wurtzite silicon carbide
functional: PET-OMAD-S (machine-learned potential)
Hill shear modulus: 186.2 GPa
Hill Young's modulus E$_H$: 432.3 GPa
elastic stiffness coefficient c$_{11}$: 490.2 GPa
elastic stiffness coefficient c$_{12}$: 112.8 GPa
elastic stiffness coefficient c$_{13}$: 39.13 GPa
elastic stiffness coefficient c$_{33}$: 551.2 GPa
observed: SiC (phase not stated): Young's modulus = 480 GPa; SiC (α, P63mc): shear modulus = 191 GPa (polycrystal, dynamic resonance)

zinc-blende cadmium telluride
functional: PBEsol
Hill shear modulus: 14.03 GPa
Hill Young's modulus E$_H$: 37.83 GPa
elastic stiffness coefficient c$_{11}$: 52.83 GPa
elastic stiffness coefficient c$_{12}$: 35.85 GPa
elastic stiffness coefficient c$_{44}$: 19.64 GPa
observed: shear modulus = 13.9 GPa (polycrystal), Young's modulus = 38.4 GPa, C11 = 53.51 GPa (zincblende, 298 K), C12 = 36.5 GPa (zinc blende), C44 = 20.2 GPa (at room temperature, on a single crystal)

HfZrTi2N4 (space group I-4m2)
functional: PET-MAD-S 1.6 (machine-learned potential)
Hill shear modulus: 140.8 GPa
Hill Young's modulus E$_H$: 351.9 GPa
elastic stiffness coefficient c$_{11}$: 525.0 GPa
elastic stiffness coefficient c$_{12}$: 89.93 GPa
elastic stiffness coefficient c$_{13}$: 90.31 GPa
elastic stiffness coefficient c$_{33}$: 521.6 GPa

B2 ZrRu (space group No. 221)
functional: PET-MAD-S 1.6 (machine-learned potential)
Hill shear modulus: 61.87 GPa
Hill Young's modulus E$_H$: 161.9 GPa
elastic stiffness coefficient c$_{11}$: 292.9 GPa
elastic stiffness coefficient c$_{12}$: 64.45 GPa
elastic stiffness coefficient c$_{44}$: 39.99 GPa
ν$_{VRH}$: 0.308

rock-salt rubidium chloride (space group No. 225)
functional: PBE
Hill shear modulus: 7.66 GPa
Hill Young's modulus E$_H$: 19.47 GPa
elastic stiffness coefficient c$_{11}$: 31.81 GPa
elastic stiffness coefficient c$_{12}$: 5.41 GPa
elastic stiffness coefficient c$_{44}$: 5.23 GPa
ν$_{VRH}$: 0.272
observed: shear modulus = 7.63 GPa (rock salt, 295 K, Hill average from single-crystal stiffnesses, ultrasonic pulse), Young's modulus = 19 GPa (polycrystal, 298 K), C11 = 37.2 GPa (single crystal, ultrasonic), C12 = 6.12 GPa (cubic, single crystal, 300 K), C44 = 4.84 GPa (210 K), Poisson's ratio = 0.3 (polycrystal, 298 K)

chalcopyrite lithium gallium telluride
functional: PBEsol
Hill shear modulus: 12.40 GPa
Hill Young's modulus E$_H$: 32.63 GPa
elastic stiffness coefficient c$_{11}$: 40.68 GPa
elastic stiffness coefficient c$_{12}$: 20.07 GPa
elastic stiffness coefficient c$_{13}$: 25.89 GPa

rock-salt potassium fluoride
functional: LDA
Hill shear modulus: 21.16 GPa
Hill Young's modulus E$_H$: 54.75 GPa
elastic stiffness coefficient c$_{11}$: 97.84 GPa
elastic stiffness coefficient c$_{12}$: 17.48 GPa
elastic stiffness coefficient c$_{44}$: 13.36 GPa
max. Γ phonon freq. (computed cell): 230.7 cm^-1
observed: shear modulus = 16.41 GPa (rock salt, 300 K, Hill average of single-crystal constants, ultrasonic pulse), Young's modulus = 41 GPa, C11 = 64.85 GPa (single crystal, 298 K), C12 = 15 GPa (rocksalt), C44 = 12.5 GPa (cubic, single crystal, 298 K)

zinc-blende boron phosphide, -1% uniaxial strain along [111]
functional: PBEsol
Hill shear modulus: 165.1 GPa
Hill Young's modulus E$_H$: 376.6 GPa
strain energy: 1.521 meV/atom
uniaxial stress (tension positive): -4.196 GPa
ν$_{VRH}$: 0.140
observed: unstrained BP (F-43m): shear modulus = 136 GPa, Young's modulus = 362 GPa (polycrystal, nanoindentation), Poisson's ratio = 0.19

ScPb$_3$Se$_4$ (space group No. 221)
functional: PBE
Hill shear modulus: 22.23 GPa
Hill Young's modulus E$_H$: 58.25 GPa
max. Γ phonon freq. (computed cell): 117.9 cm^-1
ν$_{VRH}$: 0.310
polycrystalline longitudinal sound velocity: 3.326 km s⁻¹
transverse elastic wave velocity in the polycrystal: 1.744 km s⁻¹

MgZn$_3$Se$_4$ (space group No. 121)
functional: PET-MAD-S 1.6 (machine-learned potential)
Hill shear modulus: 26.34 GPa
Hill Young's modulus E$_H$: 68.50 GPa
elastic stiffness coefficient c$_{11}$: 79.42 GPa
elastic stiffness coefficient c$_{12}$: 45.69 GPa
elastic stiffness coefficient c$_{13}$: 46.19 GPa
elastic stiffness coefficient c$_{33}$: 79.19 GPa

marcasite-type osmium diphosphide
functional: LDA
Hill shear modulus: 168.7 GPa
Hill Young's modulus E$_H$: 408.2 GPa
ν$_{VRH}$: 0.210
polycrystalline longitudinal sound velocity: 6.877 km s⁻¹
transverse elastic wave velocity in the polycrystal: 4.167 km s⁻¹

GaInAs2 (space group I-42d)
functional: r2SCAN
Hill shear modulus: 37.01 GPa
Hill Young's modulus E$_H$: 93.45 GPa
elastic stiffness coefficient c$_{11}$: 99.87 GPa
elastic stiffness coefficient c$_{12}$: 48.75 GPa
elastic stiffness coefficient c$_{13}$: 48.90 GPa

Ga2AlN3 (space group I-4m2), -0.5% biaxial strain in the (001) plane
functional: PBEsol
Hill shear modulus: 109.3 GPa
Hill Young's modulus E$_H$: 276.9 GPa
elastic stiffness coefficient c$_{11}$: 382.4 GPa
elastic stiffness coefficient c$_{12}$: 57.23 GPa
elastic stiffness coefficient c$_{13}$: 154.8 GPa

TiTaWC3 (space group I4mm)
functional: PET-OMat-S (machine-learned potential)
Hill shear modulus: 176.8 GPa
Hill Young's modulus E$_H$: 447.1 GPa
elastic stiffness coefficient c$_{11}$: 554.7 GPa
elastic stiffness coefficient c$_{12}$: 234.8 GPa
elastic stiffness coefficient c$_{13}$: 168.5 GPa
elastic stiffness coefficient c$_{33}$: 591.5 GPa

Sc$_2$AsP (space group No. 123)
functional: PET-OMAD-S (machine-learned potential)
Hill shear modulus: 54.72 GPa
Hill Young's modulus E$_H$: 136.6 GPa
max. Γ phonon freq. (computed cell): 284.1 cm^-1
mixing enthalpy with respect to Fm$\bar{3}$m ScAs and Fm$\bar{3}$m ScP: 10.12 meV/atom
ν$_{VRH}$: 0.248
polycrystalline longitudinal sound velocity: 6.175 km s⁻¹

AlB2-type YB2 (space group P6/mmm)
functional: PBEsol
remark: doubtful
Hill shear modulus: 160.7 GPa
ν$_{VRH}$: 0.145
polycrystalline longitudinal sound velocity: 8.653 km s⁻¹
transverse elastic wave velocity in the polycrystal: 5.575 km s⁻¹
elastic Debye temperature θ$_D$: 799.7 K